Calculated properties

[rVV10] CGa4Cl6O (No. 160): formation energy from the elements = -0.93 eV per atom
[HSE] YMg5 (P6/mmm): formation energy from the elements = -0.01 eV per atom
[DFT-LDA] AgZr6Sn (P-6m2) (remark: doubtful: it includes the strain energy of another functional's geometry): formation energy from the elements = -0.23 eV per atom
[MACE-MPA-0 (machine-learned potential)] PrAgO (No. 129): formation energy from the elements = -1.99 eV per atom
[GGA-PBEsol] W3Si2Ge4 (C2): formation energy from the elements = -0.07 eV per atom
[GGA-PBEsol] MgZr2Ir3 (P4/mmm): formation energy from the elements = -0.71 eV per atom
[DFT-LDA] D019 Ni3Sn (remark: doubtful: it includes the strain energy of another functional's geometry): formation energy from the elements = -0.16 eV per atom; vs expt.: formation enthalpy = -99.6 kJ/mol (LT, 298 K, nominal composition Ni0.74Sn0.26, tin solution calorimetry)
[GGA-PBEsol] Cu3S (Cmcm): formation energy from the elements = 0.06 eV per atom
[r2SCAN+rVV10] Ni2Si (No. 189): formation energy from the elements = -0.54 eV per atom; vs expt.: Ni2Si (δ, orthorhombic, Pnma): formation enthalpy = -33.6 kcal/mol
[optB88-vdW] Sc3MoSn2N2 (No. 156) (remark: doubtful: it includes the strain energy of another functional's geometry): formation energy from the elements = -1.22 eV per atom
[SCAN] TiIrRhPt (No. 47) (remark: doubtful: it includes the strain energy of another functional's geometry): formation energy from the elements = -0.94 eV per atom
[revTPSS] CaWO4 (I41/a) (remark: doubtful: it includes the strain energy of another functional's geometry): formation energy from the elements = -2.56 eV per atom; vs expt.: formation enthalpy = -1645.2 kJ/mol, or -2.8418 eV/atom (single crystal, 298 K)
[RPA@r2SCAN] TiPtSSe3 (No. 156): formation energy from the elements = -0.81 eV per atom
[RPA@r2SCAN] LaRh2B2N (I4/mmm): formation energy from the elements = -0.94 eV per atom
[r²SCAN] RuPdGa2 (Fm-3m): formation energy from the elements = -0.45 eV per atom
[DFT-LDA] Cd2Hg2SeTe3 (No. 160): formation energy from the elements = -0.27 eV per atom
[GGA-PBEsol] CaInI3 (No. 63): formation energy from the elements = -1.32 eV per atom
[GGA-PBEsol] Mo4C3 (No. 160): formation energy from the elements = -0.05 eV per atom
[OFR2] Lu2PtPd (Fm-3m): formation energy from the elements = -1.10 eV per atom
[MACE-MPA-0 (machine-learned potential)] Ir2CuAl (No. 225): formation energy from the elements = -0.38 eV per atom
[vdW-DF2] HfTiCu (No. 129): formation energy from the elements = -0.14 eV per atom
[HSE] Ti2IrAl3 (No. 166): formation energy from the elements = -0.70 eV per atom
[GGA-PBEsol] CaMgAu2 (No. 123): formation energy from the elements = -0.67 eV per atom
[PET-MAD-S 1.6 (machine-learned potential)] InGa2PSb2 (No. 8): formation energy from the elements = -0.25 eV per atom
[MACE-MPA-0 (machine-learned potential)] MgRuSn2O6 (No. 12): formation energy from the elements = -1.55 eV per atom
[GGA-PBEsol] LuAuOS (No. 67): formation energy from the elements = -1.91 eV per atom
[PBEsol+D3(BJ)-ATM+SOC] RbAgPo (P4/nmm): formation energy from the elements = -0.38 eV per atom
[GGA-PBEsol] chalcopyrite AgGaS2 (No. 122): formation energy from the elements = -0.52 eV per atom; vs expt.: formation enthalpy = -302.8 kJ/mol (298 K, EMF)
[RPA@r2SCAN] tetragonal KN3: formation energy from the elements = -0.02 eV per atom; vs expt.: formation enthalpy = -1.7 kJ/mol (298 K, tabulated standard enthalpy of formation)
[GGA-PBEsol] LaYGa2Si2 (No. 164): formation energy from the elements = -0.74 eV per atom
[r²SCAN] Y2ScInN4 (No. 47): formation energy from the elements = -1.50 eV per atom
[r²SCAN] MgLaZnIn (F-43m): formation energy from the elements = -0.39 eV per atom